crystal, space group, case, measured, theory, remark, result
HgMgTe2, "R3m, #160", -, -, "an independent-particle absorption spectrum (r²SCAN+rVV10, shifted to HSE06's gap)", -, limiting solar efficiency of a film 30 nm thick 10.38 %; calculated height of the onset of absorption above the band gap 0.04 eV; birefringence at 589 nm 0.005; refractive index at 589 nm 3.04
PaYTe4, "R-3m, #166", -, -, r²SCANh, -, "electronic permittivity 12.81; lowest optical vibration at Γ 49 cm⁻¹; highest vibration at Γ, with the longitudinal shift 162 cm⁻¹"
Ag3SbS4, "Pmn2_1, #31", "bands: hse06, direction: fastest, kelvin: 300, field: 20, length: 50, mass: 0.26", -, "ensemble Monte Carlo (on r²SCAN's valleys corrected by HSE06, with an input set by hand)", with an input chosen by hand, maximum drift velocity of electrons 0.99 10⁷ cm/s; field at which electrons reach 90% of their maximum velocity 42 kV/cm; fall of the electrons' velocity between the field of its maximum and twice that field 15 %; drift velocity of electrons at 20 kV/cm 0.565 10⁷ cm/s; mean energy of electrons at 20 kV/cm 0.057 eV; mean velocity of electrons over their first 50 nm at 20 kV/cm 0.49 10⁷ cm/s
tetragonal yttrium pyrogermanate, -, -, "volume 13.01 Å³/atom (295 K, diffraction)", HSEsol, -, volume 13 Å³ per atom
tetragonal tungsten monoboride, -, "wavelength: 633, thickness: 10", -, r²SCAN, -, yellowness b* 0.0; chroma C* 2; share of sunlight that a flat surface absorbs 34 %; transmittance of daylight through a film 10 nm thick 14 %; width of the hyperbolic range of photon energy 0.00 eV; contrast of the reflectance between polarisations at 633 nm 4 points
V4SnO12, "C2, #5", -, -, HSE, -, calculated least direct gap 4.30 eV
ZnCd3S4, "P-43m, #215", -, -, r²SCAN+rVV10, -, energy of formation -0.8 eV per atom
Al4GaSb5, "Imm2, #44", -, -, r²SCAN+rVV10, -, Debye mean of the sound speeds 2.98 km/s; highest sound speed in any direction 5.01 km/s; lowest sound speed in any direction 2.25 km/s; acoustic impedance of a polycrystal 21.3 MRayl; least lattice thermal conductivity at 300 K by Cahill's model 0.56 W/(m K)